Formula & Space group & System & experimental value & Functional & Remark & ω$_{max}$(Γ) [cm-1] \\
\hline
Ti$_{2}$RhAl & P4/mmm & - & - & PET-OMat-S (machine-learned potential) & without LO-TO splitting & 306 \\
wurtzite ZnO & P63mc & - & highest zone-centre phonon = 551.7 cm⁻¹ (single crystal, 10 K, inelastic neutron scattering) & SevenNet-l3i5 (machine-learned potential) & without LO-TO splitting & 512 \\
ordered Mg$_{0.8}$Zn$_{0.2}$O & I4/m & - & - & MACE-MPA-0 (machine-learned potential) & without LO-TO splitting & 492 \\
AlGaCO & R3m & under an applied pressure of 20 GPa & - & GGA-PBE & without LO-TO splitting & 774 \\
ordered Cd$_{0.5}$Zn$_{0.5}$Se & P6$_{3}$mc & -3% (0001) biaxial strain & - & Stillinger-Weber (force field) & without LO-TO splitting & 328 \\
vacancy-ordered double perovskite Rb2TiCl6 & Fm-3m & - & - & GGA-PBE & without LO-TO splitting & 316 \\
ordered Cd$_{0.375}$Hg$_{0.375}$Zn$_{0.25}$Se & Cmm2 & +1.6% (001) biaxial strain & - & r²SCAN & without LO-TO splitting & 203 \\
tetradymite-type Sb$_{2}$SeTe$_{2}$ & - & +1.6% (0001) biaxial strain & unstrained Sb2SeTe2 (rhombohedral tetradymite-type, R-3m): highest zone-centre phonon = 168 cm⁻¹ (300 K, polarised micro-Raman) & PBE+D3(BJ) & without LO-TO splitting & 174 \\
Cu2ClI & P3m1 & - & - & PET-MAD-S 1.6 (machine-learned potential) & without LO-TO splitting & 237 \\
ordered AlTe$_{0.25}$Se$_{0.25}$S$_{0.5}$ & Fmm2 & - & - & MACE-MPA-0 (machine-learned potential) & doubtful: it relaxed to a cell whose proportions differ from the given one's by over 8%; without LO-TO splitting & 433 \\
elpasolite CLLC & - & strained +0.75% in shear between [001] and [110] & - & r²SCAN & without LO-TO splitting & 275 \\
PbCaRuO$_{4}$ & I4mm & - & - & MACE-MPA-0 (machine-learned potential) & without LO-TO splitting & 628 \\
AgTl & P4/mmm & - & - & GGA-PBE & without LO-TO splitting & 95 \\
silicon diselenide (SiSe$_{2}$) & I-42d & - & SiSe2 (bulk chain structure of edge-sharing tetrahedra, Ibam): highest zone-centre phonon = 515 cm⁻¹ (Raman) & MACE-MPA-0+D3(BJ) (machine-learned potential) & without LO-TO splitting & 391 \\
RbInZr2O6 & I-42m & at 4 GPa & - & GGA-PBE & without LO-TO splitting & 770 \\
ordered Ge$_{0.375}$Si$_{0.625}$ & Cm & ε = +1.5% along [100], all other strain components zero & - & Tersoff (force field) & without LO-TO splitting & 504 \\